DFT results

compound; space group; system; theory; remark; result; measured
As₃Ga₇P₃Sb; R3m; -1.2% uniaxial strain along [0001]; r2SCAN; -; lowest optical phonon at the zone centre (negative if imaginary) 35.92 cm⁻¹; -
ordered In₀.₅Ga₀.₅P₀.₂₅As₀.₇₅; P3m1; -; HSE06; -; calculated smallest direct gap 0.485 eV; -
GaPSe₃Te; P1; -; LDA; -; calculated band gap 0.70 eV; -
B2 NiAl; Pm-3m; +3% shear strain between [110] and [001]; PBEsol; -; "density of states within about 0.2 eV of the Fermi level 0.411 states/eV per atom; mean Fermi velocity 7.063 10⁵ m/s; energy relative to the unstrained cell 4.464 meV/atom; shear stress 4.015 GPa"; -
Ta2ZrMoP4; P3m1; -; HSE06; -; calculated band gap 0.00 eV; -
Hf2TiSe6; R-3; -1.5% biaxial strain in the (0001) plane; rVV10; without LO-TO splitting; highest zone-center phonon 238 cm-1; -
Ge₂Ni₃Pt; P4mm; -; r2SCAN; -; "density of states within about 0.2 eV of the Fermi level 0.222 states/eV per atom; Drude plasma energy (mean over directions) 3.283 eV; Drude plasma energy (in the basal plane) 3.452 eV; Drude plasma energy (along c) 2.918 eV; resistivity times mean free path, ρλ (mean over directions) 24.57 10⁻¹⁶ Ω m²; resistivity times mean free path, ρλ (in the basal plane) 21.67 10⁻¹⁶ Ω m²"; -
CoNNi₂Pt; P4/mmm; -; AM05; not the ground state; magnetic moment 0.00 μB/atom; -
beta-cristobalite SiO2; I-42d; -; PET-OMAD-S (machine-learned potential); -; volume 15.3 Å³/atom; SiO2 (P3221): volume = 12.57 Å³/atom (diffraction)
CCsFO₃Sr; P6̄m2; +1.5% biaxial strain in the (11-20) plane; r2SCAN; -; "lowest optical phonon at the zone centre (negative if imaginary) 85.63 cm⁻¹; mean electronic relative permittivity 2.421; long-wavelength refractive index (mean over directions) 1.556"; -
Cu₂HgSSe₃Si; Cm; -; HSE06; -; calculated band gap 1.15 eV; -
CsYO2; R-3m; -; SG4; without LO-TO splitting; highest zone-center phonon 457 cm-1; -
monoclinic Mo₂O₈Zr; C2/c; -1.6% uniaxial strain along [010]; B1WC; -; calculated smallest direct gap 4.369 eV; -
Al₅As₅Ga₂Sb₂; R3m; -; optB88-vdW; doubtful: it includes the strain energy of another functional's geometry; formation energy -0.42 eV/atom; -
HfSb₂; P4/nmm; +6.75% shear strain between [110] and [001]; WC; -; density of states within about 0.2 eV of the Fermi level 0.332 states/eV per atom; -
ordered Pb₂ZnSe₁.₅Te₁.₅; Cm; on the lattice of Pb4Cd2Se3Te3; PBEsol; without LO-TO splitting; highest zone-center phonon 211 cm-1; -
CaMgO₈S₂; R3̄; -; PET-MAD-S 1.6+D3(BJ) (machine-learned potential); -; "elastic constant C44 44.84 GPa; Poisson's ratio (Hill average) 0.268; longitudinal speed of sound in a polycrystal 6.459 km/s; transverse speed of sound in a polycrystal 3.638 km/s; elastic Debye temperature 543.5 K"; -
Cd2InPN4; Pmn21; -; r2SCAN+D4; -; volume 13.3 Å³/atom; -
SiTi₆Zn; Pm3̄; -; PBEsol; -; volume 15.3 Å³/atom; -
AgGaS₄Zn₂; I4̄2m; -; r2SCAN+D4; -; volume 20.3 Å³/atom; -
ordered K₀.₅Na₀.₅ZnP; P3̄m1; -; PBEsol; -; calculated smallest direct gap 1.016 eV; -
LaO₆PbSb; P312; +1% biaxial strain in the (11-20) plane; r2SCAN; without LO-TO splitting; highest zone-center phonon 651 cm-1; -
Sn3Si2; R-3m; -; LDA; -; volume 27.2 Å³/atom; -
ordered Cd₀.₅Hg₀.₅S; C2; +1.2% biaxial strain in the (010) plane; PBEsol; -; calculated band gap 0.72 eV; -